DFT results

According to PET-MAD-S 1.6 (machine-learned potential), cubic Ti₆PtAl in Pm3̄ (remark: without LO-TO splitting) has a highest phonon wavenumber at q = 0 (without LO–TO splitting) of 294 cm-1.
According to DFT-LDA, Cd4ZnS5 in I-4m2 (remark: without LO-TO splitting) has a highest phonon wavenumber at q = 0 (without LO–TO splitting) of 321 cm-1.
According to r2SCAN+D3(BJ), delta-Sb₂Te ((101̄0) in-plane biaxial strain of +0.75%) (remark: without LO-TO splitting) has a highest phonon wavenumber at q = 0 (without LO–TO splitting) of 176 cm-1. When Sb2Te (P-3m1) is measured, the highest zone-centre phonon is 162 cm⁻¹ (film, Raman at room temperature).
At the HSE level, hexagonal SrCuBi in P6̄m2 (remark: without LO-TO splitting) shows a highest phonon wavenumber at q = 0 (without LO–TO splitting) of 162 cm-1.
At the GGA-PBEsol level, orthorhombic CdTe in Pmmn (remark: without LO-TO splitting) shows a highest phonon wavenumber at q = 0 (without LO–TO splitting) of 168 cm-1. In the lab, CdTe (F-43m) shows a highest zone-centre phonon of 141 cm⁻¹ (Raman scattering).
At the PET-MAD-S 1.6 (machine-learned potential) level, tetragonal Au₂ZnGeS₄ in I4̄2m (remark: without LO-TO splitting) shows a highest phonon wavenumber at q = 0 (without LO–TO splitting) of 334 cm-1.
At the rVV10 level, AsOF in P-1 (at 8 GPa) (remark: without LO-TO splitting) shows a highest phonon wavenumber at q = 0 (without LO–TO splitting) of 642 cm-1.
At the r²SCAN level, hexagonal BaHSBr in P6₃mc (remark: without LO-TO splitting) shows a highest phonon wavenumber at q = 0 (without LO–TO splitting) of 2709 cm-1.
According to PET-OMAD-S (machine-learned potential), AgAu2TeSe3I in Cm (+3% uniaxial strain along [001]) (remark: without LO-TO splitting) has a highest phonon wavenumber at q = 0 (without LO–TO splitting) of 215 cm-1.
According to GGA-PBEsol, orthorhombic MgTaPt₂ in Pmm2 (remark: without LO-TO splitting) has a highest phonon wavenumber at q = 0 (without LO–TO splitting) of 287 cm-1.
At the HSE level, zinc-blende ZnSe in F4̄3m (at p = 2 GPa) (remark: without LO-TO splitting) shows a highest phonon wavenumber at q = 0 (without LO–TO splitting) of 214 cm-1. In experiments on ZnSe (zinc blende, F-43m) at ambient pressure, the highest zone-centre phonon is 205 cm⁻¹ (powder, 300 K, Raman scattering).
At the GGA-PBEsol level, tetragonal AuSO₄ in I4̄ (remark: without LO-TO splitting) shows a highest phonon wavenumber at q = 0 (without LO–TO splitting) of 1000 cm-1.
At the r²SCAN level, rhombohedral HgZn₄S₄Te in R3m (remark: without LO-TO splitting) shows a highest phonon wavenumber at q = 0 (without LO–TO splitting) of 335 cm-1.
At the rVV10 level, monoclinic TeOBr₂I₂ in C2/m (remark: without LO-TO splitting) shows a highest phonon wavenumber at q = 0 (without LO–TO splitting) of 188 cm-1.
At the HISS level, chalcopyrite CuGaSe₂ ((100) in-plane biaxial strain of +0.5%) (remark: without LO-TO splitting) shows a highest phonon wavenumber at q = 0 (without LO–TO splitting) of 256 cm-1. Experimentally, unstrained CuGaSe2 (chalcopyrite, I-42d) has a highest zone-centre phonon of 273 cm⁻¹ (single crystal, E mode, Raman).
According to GGA-PBEsol, CuCd2InSe4 in Cm (+1% biaxial strain in the (010) plane) (remark: without LO-TO splitting) has a highest phonon wavenumber at q = 0 (without LO–TO splitting) of 200 cm-1.
According to r2SCAN+D3(BJ)-ATM, rhombohedral NaScBi₂O₆ in R3 (remark: without LO-TO splitting) has a highest phonon wavenumber at q = 0 (without LO–TO splitting) of 570 cm-1.
At the GGA-PBEsol level, CuTe in P42/mnm (remark: without LO-TO splitting) shows a highest phonon wavenumber at q = 0 (without LO–TO splitting) of 214 cm-1.
According to r²SCAN, orthorhombic WAlO₄ in Cmmm ((001) in-plane biaxial strain of -2%) (remark: without LO-TO splitting) has a highest phonon wavenumber at q = 0 (without LO–TO splitting) of 938 cm-1.
At the r²SCAN level, orthorhombic Cd₆STe₅ in C222 (remark: without LO-TO splitting) shows a highest phonon wavenumber at q = 0 (without LO–TO splitting) of 245 cm-1.
At the MACE-MPA-0 (machine-learned potential) level, La2Zn3InAl4 in Amm2 (remark: without LO-TO splitting) shows a highest phonon wavenumber at q = 0 (without LO–TO splitting) of 272 cm-1.
According to r²SCAN, cubic HgTe in F4̄3m (uniaxially strained by -0.5% along [110]) (remark: without LO-TO splitting) has a highest phonon wavenumber at q = 0 (without LO–TO splitting) of 102 cm-1. Experimentally, HgTe (zinc blende, F-43m) has a highest zone-centre phonon of 116 cm⁻¹ (film, 1.5 K, resonant Raman scattering).
At the GGA-PBEsol level, trigonal GaBP₂ in P3m1 (remark: without LO-TO splitting) shows a highest phonon wavenumber at q = 0 (without LO–TO splitting) of 708 cm-1.
At the r²SCAN level, rhombohedral Sc₂PbTiO₆ in R3 ((0001) in-plane biaxial strain of +2.4%) (remark: without LO-TO splitting) shows a highest phonon wavenumber at q = 0 (without LO–TO splitting) of 654 cm-1.
At the vdW-DF-cx level, tetragonal HfIr₂Ga in I4/mmm ((001) in-plane biaxial strain of -2.4%) (remark: without LO-TO splitting) shows a highest phonon wavenumber at q = 0 (without LO–TO splitting) of 221 cm-1.
According to PET-MAD-S 1.6+D3(BJ) (machine-learned potential), ZrSn3S7Se in P3m1 (+2.25% shear strain between [11-20] and [1-100]) (remark: without LO-TO splitting) has a highest phonon wavenumber at q = 0 (without LO–TO splitting) of 363 cm-1.
At the SevenNet-0 (machine-learned potential) level, rhombohedral Li₂Zn₂PSb in R3m (remark: without LO-TO splitting) shows a highest phonon wavenumber at q = 0 (without LO–TO splitting) of 332 cm-1.
At the HSE level, trigonal Ca₃N₂ in P3̄m1 (+2.4% equibiaxial strain in (101̄0), other strain components zero) (remark: without LO-TO splitting) shows a highest phonon wavenumber at q = 0 (without LO–TO splitting) of 411 cm-1.
According to HSE, monoclinic Be₂Sn₂PAs₃ in C2 (remark: without LO-TO splitting) has a highest phonon wavenumber at q = 0 (without LO–TO splitting) of 557 cm-1.
At the PET-MAD-S 1.6 (machine-learned potential) level, tetragonal Hf₅GaN₄ in I4/m (at p = 6 GPa) (remark: without LO-TO splitting) shows a highest phonon wavenumber at q = 0 (without LO–TO splitting) of 528 cm-1.
According to r²SCAN, 2H-ScCuO₂ in P6₃/mmc (at p = 7.5 GPa) (remark: without LO-TO splitting) has a highest phonon wavenumber at q = 0 (without LO–TO splitting) of 791 cm-1.
According to SevenNet-l3i5 (machine-learned potential), tetragonal NbPdSi in I4mm (remark: without LO-TO splitting) has a highest phonon wavenumber at q = 0 (without LO–TO splitting) of 253 cm-1.